Calculated properties

compound  space group  theory  result  experiment
Sr5Cd2Sb5F  Cmcm  r2SCAN+rVV10  electrons per atom (filled shells, F 2p) 5.8; band centre from the Fermi level (filled shells, F 2p) -6.37 eV  -
β-N$_{4}$Si$_{3}$  P6$_{3}$/m, #176  HSE06 hybrid DFT  theoretical least direct gap 6.00 eV; theoretical band gap with spin-orbit coupling 5.77 eV  N4Si3 (Fd-3m): band gap 4.85 eV (powder, soft X-ray emission and absorption); N4Si3 (amorphous): band gap 5.0 eV (stoichiometric)
Li2YNpTe4  P2/m  HSE06 hybrid DFT  theoretical band gap 1.26 eV  -
Ba2MgO2Cl2  I4/mmm  r2SCAN shifted to the HSE06 gap  onset of direct absorption at 1 per μm 6.01 eV; theoretical onset above band gap 1.23 eV; onset of direct absorption at 10 per μm 6.50 eV; direct absorption at 589 nm 0.00 per μm; efficiency of an ideal solar cell 0.5 μm thick by direct absorption 0.0 %  -
Bi$_{2}$In$_{9}$Zn  P4/mmm, #123  r2SCAN meta-GGA  mean Bader basin volume (Zn) 19.7 Å³; mean Bader basin volume (In) 26.0 Å³; mean Bader basin volume (Bi) 34.1 Å³  -
PuBr3F  P1  r2SCAN+rVV10  electrons per atom (filled shells, Pu 6d) 1.5; band centre from the valence band top (filled shells, Pu 6d) -2.77 eV; electrons per atom (filled shells, Pu 5f) 4.9; band centre from the valence band top (filled shells, Pu 5f) -1.38 eV; electrons per atom (filled shells, Br 4p) 5.2; band centre from the valence band top (filled shells, Br 4p) -1.65 eV  -
B$_{2}$TeZr$_{5}$  I4/mcm, #140  r2SCAN meta-GGA  mean Bader basin volume (Zr) 16.6 Å³; mean Bader basin volume (B) 15.4 Å³; mean Bader basin volume (Te) 30.3 Å³  -
Br$_{8}$In$_{3}$Rb$_{2}$  C2/m, #12  r2SCAN+rVV10  formation energy -1.23 eV per atom  -
AcNpO$_{6}$Ti  P312, #149  r2SCAN+U  formation energy -3.42 eV per atom  -
LiRaSb  P6$_{3}$/mmc, #194  r2SCAN+rVV10 shifted to the HSE06 gap  refractive index at long wavelengths 2.91; electronic permittivity 8.49; refractive index at 589 nm 3.89; birefringence at long wavelengths 0.172; birefringence at 589 nm 0.246; onset of direct absorption at 1 per μm 1.43 eV  -
B$_{2}$F$_{8}$Pb  C2/m, #12  r2SCAN shifted to the HSE06 gap  onset of direct absorption at 1 per μm 8.01 eV; theoretical onset above band gap 0.47 eV; onset of direct absorption at 10 per μm 8.45 eV; direct absorption at 589 nm 0.00 per μm; efficiency of an ideal solar cell 0.5 μm thick by direct absorption 0.0 %  -
IrNi$_{4}$Zn$_{5}$  P4/mmm, #123  r2SCAN meta-GGA  volume 12.0 Å³ per atom  -